First-principles data

crystal; symmetry; system; expt.; method; cell volume per atom [A^3/atom]
MnIr2; Cmcm; -; -; r2SCAN meta-GGA; 13.8
Zr3GeO8; I-42m; -; volume = 10.91 Å³/atom (diffraction); r2SCANh; 10.9
Y2Si2O7 (yttrium disilicate); P2_1/m; -; volume = 12.79 Å³/atom (diffraction); HSE06 hybrid DFT; 12.9
Na3BiO4; P2/c; -; volume = 13.08 Å³/atom (diffraction); r2SCAN meta-GGA; 12.9
beta-manganese pyrovanadate; C2/m; -; volume = 12.85 Å³/atom (diffraction); HSE06 hybrid DFT; 12.9
ordered ZnSe0.5S0.5; R3m; -; -; r2SCAN meta-GGA; 21.1
SrAl2Ge2O8; P-3; -; -; r2SCAN meta-GGA; 14.6
MnGa4O8; C2/m; -; -; r2SCAN meta-GGA; 10.8
PbMgGa2N4; I-42m; -; -; r2SCANh; 13.0
TmMn4Si2; Cmmm; -; -; r2SCAN meta-GGA; 15.2
RbK2Cu3As2; R-3m; -; -; r2SCAN meta-GGA; 25.1
Mg2CoH5 (magnesium cobalt hydride); I4mm; -; -; r2SCAN meta-GGA; 8.0
Ca4Mg3H14; P-62m; -; -; r2SCAN meta-GGA; 10.9
Pb3CrO6; Cmc2_1; -; -; r2SCAN meta-GGA; 17.3
Mg2WO5; Cmcm; -; -; r2SCAN meta-GGA; 12.0
Hf2Zr; P6/mmm; no spin; -; r2SCAN meta-GGA; 22.6